Computed values

monoclinic WMo3SeTe7 (space group Pm) by PBE+D3(BJ) -> calculated E_gap 0.00 eV
In2Si2O7 (space group C2/m), (110) surface, 10.5 Å film by HSE06@PBE -> calculated E_gap 3.92 eV
rhombohedral GeBi2Te4 (space group R3m), nanosheet, 1 layer by DFT-HSE06 (remark: doubtful: the step to a band edge, which was taken from another method's bands, may not hold here) -> calculated E_gap 0.64 eV; vs expt.: bulk GeBi2Te4 (R-3m): band gap 0.18 eV
cubic cesium iodide (space group Fm-3m), (110) facet, 8.3 Å film by HSE06@PBE -> calculated E_gap 4.10 eV; vs expt.: bulk CsI (Pm-3m): band gap 6.2 eV
trigonal Ba2MnCoO6 (space group P-3m1) by LAK -> calculated E_gap 0.00 eV
orthorhombic Al3PAs2 (space group Imm2) by DFT-PBE -> calculated E_gap 1.47 eV
RuP (space group Pnma), (100) surface, 11.0 Å film by DFT-PBEsol -> calculated E_gap 0.00 eV
Li3Al2GaS6 (space group C2) by GW (G₀W₀@PBE) -> calculated E_gap 3.48 eV
CsNiCl3-type cesium cadmium bromide by LDA+SOC -> calculated E_gap 2.51 eV; vs expt.: optical gap 4.1 eV (experimental value quoted from earlier work)
rhombohedral Al2PSb (space group R3m) by PW91 -> calculated E_gap 0.42 eV
monoclinic Ge3Sn4Si (space group Cm) by DFT-PBEsol -> calculated E_gap 0.00 eV
monoclinic PbCd2SeTe2 (space group Cm) by DFT-r2SCAN -> calculated E_gap 1.44 eV
monoclinic MgZnO2 (space group C2/m) by DFT-HSE06 -> calculated E_gap 4.06 eV; vs expt.: Mg0.5Zn0.5O (alloy): band gap 4.5 eV (film, metastable solid solution)
3R-tungsten disulfide, nanosheet, 1 layer by DFT-PBE -> calculated E_gap 1.92 eV; vs expt.: WS2 (R3m): optical gap 2.0 eV (nanostructure, 1 layer, 295 K, photoluminescence)
tetragonal BaAl4 (space group I4/mmm), (100) facet, 4.6 Å film by DFT-PBE -> calculated E_gap 0.00 eV
Co2NiSi6 (space group Immm) by DFT-PBEsol -> calculated E_gap 0.00 eV
MoNi, (001)-oriented film, about 11 Å thick ({001} on the underlying tetragonal axes), with Nb for the outermost Mo by WC -> calculated E_gap 0.00 eV
monoclinic Na4MnNiCl8 (space group P2/m) by DFT-PBE -> calculated E_gap 0.59 eV
orthorhombic tin monoxide (space group Pmn2_1) by PBE0@PBE -> calculated E_gap 2.74 eV; vs expt.: SnO (P4/nmm): band gap 0.7 eV (indirect, optical absorption)
low cristobalite (silica), (001) facet, 12.4 Å film by DFT-PBE -> calculated E_gap 3.73 eV; vs expt.: bulk SiO2 (amorphous, fused silica): band gap 9.0 eV (298 K)
Sc2AlInO6 (space group Cm) by DFT-PBE -> calculated E_gap 3.50 eV
CaF2 (space group Fm-3m) by DFT-PBE -> calculated E_gap 7.14 eV; vs expt.: band gap 12.11 eV (fluorite, 298 K)
trigonal InAlN2 (space group P3m1), (11-20) facet, 9.8 Å film by PBE0@PBE -> calculated E_gap 2.80 eV; vs expt.: Al0.5In0.5N (alloy, wurtzite, P63mc): optical gap 2.56 eV (film, sputtered on sapphire, degenerate n-type 10^20-10^21 cm-3, Burstein-Moss shifted)
trigonal In3Al2BP3Sb3 (space group P31m) by HSE06@PBE -> calculated E_gap 0.99 eV